First-principles data

Calculations on mercury(II) orthoarsenate (Cmce) with HSE yield a volume of 15.3 Å³/atom. In the lab, Hg3(AsO4)2 (P21/c) shows a volume of 14.58 Å³/atom (298 K, diffraction).
With r²SCAN, we obtain for intermetallic Sc7Al3 (Immm) a heat of formation of -0.33 eV atom⁻¹.
Calculations on Sc5N4 (R-3m) with r²SCAN yield a volume of 12.9 Å³/atom.
Calculations on Ca2PdCu (P21/m) with r²SCAN, from the Fermi surface yield a directionally averaged Drude plasma energy of 4.19 eV.
Calculations on NaLi2ErI6 (sodium lithium erbium iodide) (C2) with HSE (remark: 4f levels left out) yield a calculated energy gap of 4.27 eV.
Calculations on a (110) slab of Cs4BaI5 (cesium barium iodide) (I4/m) with r²SCAN yield a specific surface energy of 0.12 J m⁻².
Calculations on W2Fe21B6 (tungsten iron boride) (Fm-3m) with r²SCAN yield a ρ of 8.81 g/cm^3, an E_compound − E_competing phases of 53 meV per atom, a cohesive energy (E_coh) of 5.32 eV atom⁻¹ and a total density of states (TDOS) at E_F of 0.43 per eV per atom.
With r²SCAN+rVV10, we obtain for yttrium(II) oxide (R-3m) a volume of 17.9 Å³/atom.
With r²SCAN0, of the electrons alone, at long wavelengths, we obtain for Ca3CdO4 (calcium cadmium oxide) (Cmmm) a linear birefringence of 0.012 and a n of 1.872.
With HSE, we obtain for Ca2Sc2Pb2O (calcium scandium lead oxide) (I4/mmm) (remark: without scattering by electrons; metallic, and in good metals electrons carry most of the heat; the lattice part leaves out scattering by electrons, so may be too high) a phonon thermal conductivity along a at 300 K from the BTE with HSE06 force constants of 5.02 W/m·K, a κ_lat along the b axis at 300 K from the phonon Boltzmann equation in HSE06 of 5.02 W/m·K, a BTE-predicted c-direction phonon thermal conductivity κ_ph at 300 K in HSE06 of 1.88 W/m·K, an average isotopically pure lattice thermal conductivity at 300 K (BTE, HSE06) of 3.99 W/m·K and a κ_L along the highest-κ_L direction (HSE06, 300 K) of 5.02 W/m·K.
With r²SCAN, for the best-conducting or the mean polarisation, we obtain for NbV2O7 (niobium vanadium oxide) (Pa-3) (remark: above a zero of ε1 at 1.17 eV that is too damped to count) an energy of the lowest-lying plasmon mode for the most conducting or the mean polarization of 9.63 eV.
With r²SCAN, we obtain for CaBr4 (calcium bromide) (P-1) a G-modulus of 8 GPa and a modulus of elasticity of 21 GPa.